DFT results

Formula & Symmetry & System & Functional & Remark & Result & measured \\
\hline
tetragonal ordered HfSn$_{0.5}$Si$_{0.5}$O$_{4}$ & I$\bar{4}$m2 & (110) plane strained biaxially by -4.5%, remaining dimensions unchanged & HSE06@PBE & - & computed minimum direct band gap 6.149 eV & - \\
InGa2As2Sb & I-4m2 & - & PBEsol & without LO-TO splitting & ω$_{max}$(Γ) 237 cm-1 & - \\
NaLaVO4 & I4mm & - & PBE & - & net spin moment 0.11 Bohr magnetons per atom & - \\
tetragonal ordered SnS$_{0.2}$Te$_{0.8}$ & I4/mmm & - & PBE & - & heat of formation -0.28 eV atom⁻¹ & - \\
tetragonal Al$_{2}$InN$_{3}$ & I4/mmm & - & PBEsol & - & volume per atom 10.0 Å^3/atom & - \\
half-Heusler TiPtGe & F-43m & - & PBE & - & unit-cell edge length a 5.986 angstrom; crystal density 9.774 g/cm3; nearest-neighbor distance averaged over all atoms 2.592 angstrom & a = 5.935 Å (powder, diffraction) \\
trigonal Hg$_{3}$S$_{2}$Se & P$\bar{3}$m1 & fixed Pb$_{3}$S$_{2}$Se cell & PBEsol & - & N(E) within ~0.2 eV of E$_{F}$ 0.556 states/eV per atom & - \\
monoclinic ZrSi$_{3}$O$_{8}$ & P2/m & - & PBE & - & lowest Γ-point phonon frequency excluding acoustic modes (imaginary reported as negative) 139.1 cm-1 & - \\
GaAl3AsSb3 & Cm & - & PBE & - & heat of formation -0.23 eV atom⁻¹ & - \\
tetragonal ordered Ba$_{0.5}$Sr$_{0.5}$PbO$_{3}$ & P4/mmm & - & MACE-MPA-0 (machine-learned potential) & - & volume per atom 16.1 Å^3/atom & - \\
cubic SrSi$_{2}$ & P4$_{1}$32 & - & PBEsol & - & unit-cell edge length a 6.498 angstrom; crystal density 3.482 g/cm3; nearest-neighbor distance averaged over all atoms 2.664 angstrom; minimum first-shell coordination distance d$_{min}$ of Si 2.380 angstrom; largest Si–ligand distance in the first coordination shell 2.380 angstrom & a = 6.535 Å (polycrystal, 295 K, powder XRD with NIST Si standard), density 3.45 g/cm³ (cubic, about 1.5 wt% Ca impurity, X-ray density) \\
monoclinic ordered GeS$_{0.25}$Se$_{0.75}$ & Pm & uniaxially strained by +0.5% along [010] & rev-vdW-DF2 & - & average electron effective mass 0.24 m_0 & - \\
trigonal ordered In$_{0.5}$Al$_{0.5}$Sb & P3m1 & under biaxial strain of -0.5% in the (0001) plane & PBEsol & - & volume per atom 31.6 Å^3/atom & - \\
tetragonal Hf$_{3}$SiO$_{8}$ & P$\bar{4}$m2 & - & GW (G0W0 from PBE) & - & computed minimum direct band gap 3.244 eV & - \\
tetragonal CoNiAl & I4mm & - & PET-OMat-S (machine-learned potential) & - & heat of formation -0.30 eV atom⁻¹ & - \\
tetragonal InH$_{2}$F & P4/mmm & +1.5% strain along the [001] axis, no transverse cell relaxation & PET-OMat-S (machine-learned potential) & - & E$_{strained}$ − E$_{unstrained}$ 2.287 meV/atom; stress along the uniaxial loading direction (positive for tension) 3.054 GPa & - \\
Sn2SO & - & sheet, -1% biaxial strain in its plane & HSE06@PBE & - & computed minimum direct band gap 2.052 eV & - \\
epsilon-FeSi & P213 & -1.5% uniaxial strain along [111] & SevenNet-0 (machine-learned potential) & - & E$_{strained}$ − E$_{unstrained}$ 1.422 meV/atom; stress along the uniaxial loading direction (positive for tension) -2.772 GPa & - \\
orthorhombic ordered Mg$_{0.25}$Cd$_{0.25}$Zn$_{0.5}$O & Amm2 & uniaxially strained by +0.75% along [010] & PBE & - & largest Cd–ligand distance in the first coordination shell 2.254 angstrom; mean transverse strain ε$_{trans}$ -0.215 % & - \\
Pb2SSe & P-1 & C2/m order & LDA & - & volume per atom 26.3 Å^3/atom & - \\
wurtzite SiC & - & under biaxial strain of +0.75% in the (0001) plane & PBE & - & unit-cell edge length a 3.113 angstrom; unit cell dimension c 5.064 angstrom; crystal density 3.133 g/cm3; nearest-neighbor distance averaged over all atoms 1.903 angstrom; minimum first-shell coordination distance d$_{min}$ of C 1.903 angstrom; largest C–ligand distance in the first coordination shell 1.908 angstrom & unstrained SiC (2H (wurtzite), P63mc): a = 3.08, c = 5.05 Å; unstrained SiC (2H wurtzite, P63mc): density 3.2 g/cm³ (single crystal, X-ray density, X-ray diffraction) \\
LiHNb2O6 & R3 & at 1.5 GPa & PBEsol & - & unit-cell edge length a 4.832 angstrom; unit cell dimension c 14.12 angstrom; crystal density 5.057 g/cm3; nearest-neighbor distance averaged over all atoms 1.734 angstrom & - \\
rhombohedral K$_{4}$ZnP$_{2}$ & R$\bar{3}$m & under biaxial strain of +1% in the (0001) plane & HSE06@PBE & - & computed minimum direct band gap 1.601 eV & - \\
orthorhombic V$_{2}$S$_{5}$ & Cmmm & - & TPSS & - & N(E) within ~0.2 eV of E$_{F}$ 0.456 states/eV per atom; spin polarization near E$_{F}$ 9.58 %; maximum local spin moment 0.739 μB & - \\